First-principles data

crystal  symmetry  observed  functional  result
rhombohedral B₄C  -  formation enthalpy -71.1 kJ/mol (298.15 K)  r²SCAN+D4  formation enthalpy -0.05 eV atom⁻¹
NaCrSi2O6  C2/c  bulk modulus 134 GPa (with a fitted pressure derivative of 2.0, by high-pressure x-ray diffraction, on a single crystal)  r²SCANh  bulk modulus B_0 137 GPa
wurtzite GaN  P6₃mc, hexagonal  formation enthalpy -37.7 kcal/mol (N2 equilibrium pressure)  DFT-r2SCAN  formation enthalpy -0.63 eV atom⁻¹
defect pyrochlore AgSbO₃  -  band gap 2.3 eV (powder, spectroscopic ellipsometry)  r²SCAN0  calculated electronic band gap 3.45 eV
skutterudite CoAs₃  -  band gap 0.25 eV (skutterudite, approximate)  HSEsol  calculated electronic band gap 0.50 eV
alpha-BeH₂  -  -  vdW-DF2, Reuss's bound, as under hydrostatic pressure  bulk modulus B_0 23 GPa
β-KBH₄  -  -  DFT-r2SCAN  cohesive energy 3.19 eV atom⁻¹
type-I clathrate K₄Si₂₃  -  -  HSE06+D3  formation enthalpy -0.04 eV atom⁻¹